Task: estimate the r2SCAN0 result for rhombohedral Mg₂SnGeO₆ (R3, No. 146).
Answer: theoretical smallest direct gap 6.527 eV

Task: estimate the LDA result for SnGe (F-43m).
Answer: density of states within about 0.2 eV of the Fermi level 0.055 states/eV per atom

Q: What does PBE give for orthorhombic KO₃Cl (Pnma, No. 62) (under +4.5% shear between [001] and [100]) (remark: doubtful)?
A: The hole mass (harmonic mean over directions) is 7.579 m_e.

Task: estimate the optB88-vdW result for trigonal TiPtS₄ (P-3m1, No. 164).
Answer: volume 19.5 Å³ per atom

Q: What does PBE give for rutile-type IrO₂ (under uniaxial strain of -0.8% in the [100] direction)?
A: The lattice constant c is 3.191 Å, the density is 11.34 g/cm³, the mean distance to the nearest neighbour is 1.980 Å, the shortest distance from O to its first shell of neighbours is 1.980 Å, the longest distance from O to its first shell of neighbours is 2.013 Å and the mean transverse strain is 0.334 %.
Experimentally, unstrained IrO2 (rutile, P42/mnm) has a = 4.49, c = 3.14 Å. Experimentally, unstrained IrO2 (tetragonal, P42/mnm) has a density of 11.66 g/cm³.

Task: estimate the AM05 result for beta-quartz SiO₂ ([1-100] axis strained by +1.5%, remaining dimensions unchanged).
Answer: mean electron effective mass 0.53 electron masses
Experimentally, SiO2 (amorphous) has an electron mass of 0.5 m_e (film, tunnelling effective mass, thermally grown thin oxide, Fowler-Nordheim tunnelling).

Task: estimate the PBE result for cubic Mn₄N (Pm-3m, No. 221) (remark: doubtful).
Answer: net magnetic moment 0.31 μB per atom
Experimentally, it has a saturation moment per atom of 0.228 μB (powder, 77 K, Faraday balance).

Q: What does PBE+U give for monoclinic CrOsO₅ (C2/c, No. 15)?
A: The largest spin moment on one atom is 1.980 μB.

Task: estimate the PBEsol result for Hg2ZnSeTe2 (I-4m2).
Answer: volume 30.4 Å³ per atom

Q: What does PBEsol give for tetragonal Ba₂Fe₂OS₂F₂ (I4/mmm, No. 139)?
A: The density is 5.361 g/cm³, the mean distance to the nearest neighbour is 2.402 Å, the lattice constant a is 4.045 Å, the lattice constant c is 19.10 Å and the mean distance from the Ba site to its 4 nearest neighbours is 2.601 Å.
As measured, Ba2Fe2OS2F2 (I4/mmm) has a = 4.124, c = 19.088 Å (diffraction).

Q: What does mBJ give for 51R-SiC (+0.5% (0001) biaxial strain)?
A: The theoretical smallest direct gap is 4.086 eV.
In experiments on unstrained SiC (3C, F-43m), the smallest direct gap is 6.0 eV (298 K).

Task: estimate the PBE result for monoclinic ordered Ta₀.₅Nb₀.₅W (C2/m, No. 12) (ordering with C2/m symmetry, 44% of pairs unlike).
Answer: formation energy -0.06 eV per atom

Task: estimate the r2SCAN result for CaF2-type CoSi₂ (under uniaxial strain of +1% in the [111] direction).
Answer: density of states within about 0.2 eV of the Fermi level 0.334 states/eV per atom and mean Fermi velocity 7.719 10⁵ m/s

Task: estimate the PBE result for CrTiHfN3 (P3m1) (-2% biaxial strain in the (0001) plane).
Answer: volume 9.8 Å³ per atom

Q: What does PET-OMat-S (machine-learned potential) give for MnPt2Ni9 (Cmmm)?
A: The bulk modulus is 189 GPa.

Q: What does LDA give for rhombohedral Ag₂TaNbO₆ (R-3, No. 148)?
A: The formation energy is -2.24 eV per atom.